α-CsCl: theory against experiment

Cohesive energy
- measured: 3.23 eV per atom
- measured: 153.1 kcal/mol, or 3.32 eV per atom
- measured: 154 kcal/mol, or 3.339 eV per atom (298 K)
- measured: 3.27 eV per atom
- calculated, r2SCAN+rVV10: 3.39 eV/atom
- calculated, PBE: 3.03 eV/atom
- calculated, r²SCAN: 3.24 eV/atom

Density
- measured: 3.99 g/cm³ (CsCl type, 293 K, X-ray density)
- measured: 3.97 g/cm³ (cubic)
- calculated, r2SCAN+rVV10: 4.1 g/cm³
- calculated, PBE0: 3.86 g/cm³
- calculated, r²SCAN: 3.94 g/cm³
- calculated, PBEsol: 4.152 g/cm³
- calculated, r2SCAN0: 3.98 g/cm³
- calculated, PBE: 3.76 g/cm³

Melting point
- measured: 646 °C, or 919 K (cubic)
- measured: 645 °C, or 918 K
- calculated, r²SCAN: 734.3 K

Static dielectric constant
- measured: 6.95
- measured: 6.68 (4.2 K)
- measured: 7.03 (CsCl structure, 350 K)
- calculated, HSE06: 9.09
- calculated, r2SCAN and r2SCAN+rVV10: 6.68
- calculated, PBE: 10.13
- calculated, PBE+D3(BJ): 8.251
- calculated, r2SCANh: 7.32
- calculated, r2SCAN+D4: 7.17
- calculated, PBE+D3: 8.38
- calculated, r²SCAN: 7.43
- calculated, PBE0: 8.96
- calculated, revPBE+D3: 9.17
- calculated, LDA: 7.293
- calculated, PBEsol: 8.35
- calculated, HSEsol: 7.88
- calculated, r2SCAN+D3: 6.98

LO phonon
- measured: 165 cm⁻¹ (CsCl type, infrared reflectivity oscillator fit)
- calculated, PBEsol: 156 cm⁻¹
- calculated, r2SCAN+D3: 162 cm⁻¹
- calculated, PBE: 143 cm⁻¹
- calculated, r2SCAN+rVV10: 165 cm⁻¹
- calculated, B3LYP: 141 cm⁻¹
- calculated, revPBE: 131 cm⁻¹
- calculated, RPBE: 129 cm⁻¹
- calculated, r²SCAN: 157 cm⁻¹
- calculated, HSE06: 149 cm⁻¹
- calculated, LDA: 169 cm⁻¹
- calculated, revPBE+D3: 148 cm⁻¹
- calculated, HSE06+D3: 164 cm⁻¹
- calculated, HSEsol: 159 cm⁻¹
- calculated, PBE0: 150 cm⁻¹

Band gap
- measured: 8.3 eV
- measured: 8.2 eV
- measured: 8.1 eV
- measured: 8.4 eV (approximate, exciton absorption not clearly separated, optical absorption)
- calculated, PBE0: 7.15 eV
- calculated, mTASK, on the r2SCAN+rVV10 structure: 8.24 eV
- calculated, PBEsol with ACBN0's U's, on the r2SCAN+rVV10 structure: 7.15 eV
- calculated, PBE: 5.03 eV
- calculated, rev-vdW-DF2: 5.23 eV
- calculated, GW (G0W0 from LDA): 7.84 eV
- calculated, GW (G0W0 from r2SCAN): 8.40 eV
- calculated, r2SCAN with spin-orbit coupling, on the r2SCAN+rVV10 structure: 5.81 eV
- calculated, revPBE+D3: 5.17 eV
- calculated, LAK, on the r2SCAN+rVV10 structure: 5.88 eV
- calculated, HSE06: 6.59 eV
- calculated, LDA: 4.99 eV
- calculated, GW (G0W0 from PBE): 7.82 eV
- calculated, mBJ, on the r2SCAN+rVV10 structure: 6.73 eV